| crystal | symmetry | functional | volume [Å³/atom] | experiment |
|---|---|---|---|---|
| Hf<sub>2</sub>Ta<sub>4</sub>Rh<sub>5</sub>Ir<sub>2</sub>Sb<sub>7</sub> | P1 | DFT-r2SCAN | 20.7 | - |
| Ba2Ir3O9 | P-62c | DFT-r2SCAN | 15.6 | - |
| In<sub>3</sub>Al<sub>5</sub>O<sub>12</sub> | Ia-3d | DFT-r2SCAN | 10.4 | - |
| Mn<sub>10</sub>AlSi<sub>9</sub>N<sub>20</sub> | P1 | DFT-r2SCAN | 10.6 | - |
| Sr4MgSiTe2Se | P63/mmc, No. 194 | r2SCANh | 32.6 | - |
| K<sub>2</sub>SnO<sub>3</sub> (potassium metastannate) | Pnma | DFT-r2SCAN | 17.4 | volume = 17.66 Å³/atom (diffraction) |
| TlGeCl<sub>3</sub> | P2<sub>1</sub>/m | r2SCAN+rVV10 | 27.9 | - |
| Sc<sub>27</sub>GeN<sub>24</sub> | P4/mmm | DFT-r2SCAN | 12.2 | - |
| KHf4Nb2N9 | C2 | revTPSS | 15.7 | - |
| Mg<sub>6</sub>NiFeO<sub>8</sub> | P4/mmm | r2SCAN+U | 9.4 | - |
| Re<sub>5</sub>Tc<sub>2</sub>CN<sub>2</sub> | P-6m2 | DFT-r2SCAN | 11.7 | - |
| Cs<sub>2</sub>CoO<sub>2</sub> | I4/mmm | r2SCAN+rVV10 | 26.0 | - |
| Cr<sub>2</sub>TiO<sub>8</sub> | C2/m | r2SCAN+rVV10 | 13.1 | - |
| Sr<sub>3</sub>Pd | Pnma | r2SCAN+rVV10 | 38.5 | - |
| Ni<sub>11</sub>Fe<sub>2</sub>O<sub>14</sub> | P-1 | r2SCAN+U | 9.5 | - |
| CsHf2Ti4GaSi9Te2 | Imm2 | r2SCAN+rVV10 | 17.9 | - |
| CuNiSc<sub>4</sub>S<sub>8</sub> | F-43m | DFT-r2SCAN | 20.1 | - |
| Sr7In3O2 | Cmmm | DFT-r2SCAN | 28.6 | - |
| Sr5In | Pnma | DFT-r2SCAN | 49.6 | - |
| VMo<sub>2</sub>Si | P4<sub>2</sub>/mmc | vdW-DF-cx | 13.9 | - |
| MgAlAsTe | Pca2<sub>1</sub> | DFT-HSE06 | 27.6 | - |
| TiFeCo<sub>2</sub> | P4/mmm | DFT-r2SCAN | 12.4 | - |
| Ca3Al3TaSi2O14 | P321 | DFT-HSE06 | 11.9 | - |
| Ti4BeGe5Sb2 | Amm2 | DFT-r2SCAN | 16.9 | - |
| ZnGa<sub>2</sub>GeAs<sub>4</sub> | I-42m | DFT-HSE06 | 22.9 | - |
| TiO (titanium(II) oxide) | C2/m | DFT-r2SCAN | 10.9 | TiO (Fm-3m): volume = 9.11 Å³/atom (diffraction) |
| Hf<sub>3</sub>OsSi<sub>3</sub> | Cmcm | DFT-r2SCAN | 16.5 | - |
| NiCuAu<sub>6</sub>In | P1 | DFT-r2SCAN | 16.5 | - |
| CaLaBiHfO<sub>6</sub> | R3 | DFT-r2SCAN | 14.9 | - |
| CoSc3O6 | R-3 | DFT-r2SCAN | 11.0 | - |
| Tl13Sb5O2 | P-1 | r2SCAN+rVV10 | 28.9 | - |
| Y3C4I2 | C2/m | rev-vdW-DF2 | 20.8 | - |